Simulation summary

crystal; symmetry; system; method; effective mass of electrons [m_0]; lab value
wurtzite AlP; P63mc; -; rSCAN; 0.32; -
YScGaN3; P3m1; -0.75% biaxial strain in the (0001) plane; mBJ; 0.45; -
cubic ZnSe; -; at 1.5 GPa; PBEsol; 0.10; ZnSe (F-43m) at ambient pressure: electron mass 0.13 m_e
B2AsSb; R3m; +1.5% uniaxial strain along [0001]; mBJ; 0.32; -